Computed values

Na<sub>2</sub>WF<sub>8</sub> (I422, tetragonal) (non-spin-polarized) was studied in r2SCAN meta-GGA, where its formation energy equals -2.92 eV/atom. Within r2SCAN+rVV10, K<sub>3</sub>AgAu<sub>2</sub>Bi<sub>2</sub> (C2/m, monoclinic) is found to have a shear modulus of 5 GPa and an E of 14 GPa. Within r2SCAN meta-GGA, Na2Li3(N3)5 (C2/m) is found to have an average volume per atom of 12.1 Å3/atom. Within r2SCAN meta-GGA, BaThO3 (R-3c) is found to have an average volume per atom of 18.4 Å3/atom. Measurements on BaThO3 (Pm-3m) find a volume of 17.98 Å³/atom (diffraction). Within vdW-DF-cx, Li<sub>2</sub>BaSnS<sub>4</sub> (I-42m, tetragonal) is found to have an average volume per atom of 23.3 Å3/atom. CdTi<sub>2</sub>Cl<sub>6</sub> (C2, monoclinic) was studied in r2SCAN+U+rVV10, where its net magnetic moment μ equals 0.00 μB/atom. CaCo2NiB2 (Cmmm) was studied in r2SCAN meta-GGA, where its net magnetic moment μ equals 0.00 μB/atom. Ca2BeP2 (Pbcm) was studied in r2SCAN+rVV10, where its average volume per atom equals 20.6 Å3/atom.